Zr4CrAlN2 in P-6m2 / r2SCAN-L (remark: doubtful) / DOS within ~0.2 eV of E$_{F}$: 1.179 states/eV per atom
Mo3 Ti1 in Immm / r2SCAN+SOC / DOS within ~0.2 eV of E$_{F}$: 0.685 states/eV per atom
V3Ga in P63/mmc / r2SCAN+rVV10 (remark: doubtful: the average over energy may be far from the value at the Fermi level itself, and can even change the other way) / DOS within ~0.2 eV of E$_{F}$: 1.398 states/eV per atom
MgPd4Zn3 in P4/mmm / PBEsol / DOS within ~0.2 eV of E$_{F}$: 0.212 states/eV per atom / Hill-averaged shear modulus G$_{H}$: 65.39 GPa / modulus of elasticity (Hill average): 171.2 GPa / elastic modulus C$_{11}$: 222.2 GPa / elastic modulus C$_{12}$: 105.4 GPa / elastic modulus C$_{13}$: 126.5 GPa
Au3BiSe4 in C2/m / HSE06 / DOS within ~0.2 eV of E$_{F}$: 0.150 states/eV per atom
Ag4 Au3 Mg2 in C2/m / r²SCAN / DOS within ~0.2 eV of E$_{F}$: 0.231 states/eV per atom
SrCuSn in P63/mmc / vdW-DF3-opt1 / DOS within ~0.2 eV of E$_{F}$: 0.949 states/eV per atom
Hf1 N3 Nb1 Ti1 in P3m1 / WC / DOS within ~0.2 eV of E$_{F}$: 0.380 states/eV per atom
Ge1 Pt4 Se5 in R-3m / HSE06 (remark: doubtful) / DOS within ~0.2 eV of E$_{F}$: 0.407 states/eV per atom
B3 Ru2 in P6$_{3}$/mmc, shear strain of +3.38% between the [11-20] and [0001] directions / WC / DOS within ~0.2 eV of E$_{F}$: 0.207 states/eV per atom
Fe2B in I4/mcm, at 4.5 GPa / PBEsol / DOS within ~0.2 eV of E$_{F}$: 0.861 states/eV per atom / DOS spin polarization near E$_{F}$: -6.46 % / maximum site-projected spin moment: 1.596 Bohr magnetons / MAE per atom (> 0 for easy axis): 0.053 meV atom⁻¹ / magnetocrystalline anisotropy energy density (positive for an easy axis): 1.000 MJ/m³ / orbital magnetic moment of the most magnetic element: 0.035 Bohr magnetons [measured: Fe2B (I4/mcm) at ambient pressure: magnetic anisotropy constant 0.43 MJ/m³ (magnitude only); Fe2B (tetragonal CuAl2-type, I4/mcm) at ambient pressure: ordered moment 1.9 μB (for Fe)]
cubic Mn$_{3}$Ga in Fm-3m, under 1.5 GPa pressure / PBEsol / DOS within ~0.2 eV of E$_{F}$: 1.095 states/eV per atom / average band velocity magnitude at E$_{F}$: 1.508 10⁵ m/s / maximum site-projected spin moment: 2.462 Bohr magnetons [measured: Mn3Ga (I4/mmm) at ambient pressure: ordered moment 3 μB (powder, for Mn, neutron diffraction)]